Formula & Symmetry & Case & measured & Method & Remark & Result \\
\hline
tantalum carbide TaC & P6$_3$mc & neutral missing carbon atom (v$_\text{C}$) (site 2 of 2), 32-atom supercell, Ta-rich conditions & - & PET-OMat-S (machine-learned potential) & - & E$_{form}$ 0.93 eV \\
BeBrCl & Ima2 & - & - & PBE+D3(BJ) & - & ρ 2.818 g cm⁻³; nearest-neighbor distance averaged over all atoms 2.080 Å; a-axis lattice constant 5.337 Å; lattice constant b 5.428 Å; lattice constant c 10.12 Å; average distance between Cl and its 2 nearest neighbours 2.026 Å \\
β-Ga$_2$O$_3$ & C2/m & (0 0 1) slab, thickness t = 22.3 Å & - & DFT-LDA & - & surface energy 1.47 J m⁻² \\
lanthanum yttrium aluminum oxide LaYAl$_2$O$_6$ & P4/mmm & - & - & DFT (PBEsol) & - & mixing enthalpy with respect to Pm$\bar{3}$m LaAlO$_3$ and Pm$\bar{3}$m YAlO$_3$ 3.898 meV/atom \\
lanthanum telluride LaTe$_3$ & Cmcm & atomically thin sheet, 1-layer-thick film & - & PBE+D3(BJ) & - & nearest-neighbor distance averaged over all atoms 3.171 Å; geometric thickness (center to center of the outermost atoms) 9.434 Å; a-axis lattice constant 4.390 Å \\
Ti2IrNiSi2 & Pmn21 & (100) surface, 3.7 Å film & - & DFT (PBEsol) & - & work function φ 4.58 eV \\
cesium potassium oxide CsKO & F$\bar{4}$3m & (1 1 0) slab, thickness t = 7.0 Å & - & DFT-LDA & - & electron affinity 1.64 eV \\
chalcopyrite GaAgSe$_2$ & - & - & volume = 24.26 Å³/atom (diffraction) & DFT-LDA & - & cell volume per atom 23.8 Å³ per atom \\
HfZr & P-6m2 & neutral Hf-on-Zr antisite, 36-atom cell & - & DFT (PBEsol) & - & average outward breathing displacement of the defect's nearest neighbours -0.008 Å; maximum atomic displacement in the host lattice 0.009 Å \\
titanium niobium indium carbide TiNbInC & P$\bar{6}$m2 & boron replacing carbon (B$_\text{C}$), 1 of 8 replaced & - & DFT (r2SCAN) & doubtful: it includes the strain energy of another functional's geometry & substitution energy 0.81 eV \\
half-Heusler PdScSb & F$\bar{4}$3m & (1 1 0) slab, thickness t = 11.1 Å & - & DFT (r2SCAN) & - & VBM depth below vacuum 3.87 eV \\
SOD-MgO & - & (0 0 1) slab, thickness t = 9.4 Å & - & DFT (PBE) & - & nearest-neighbor distance averaged over all atoms 1.932 Å; film thickness (nucleus to nucleus) 8.583 Å; minimum nearest-neighbour distance 1.880 Å \\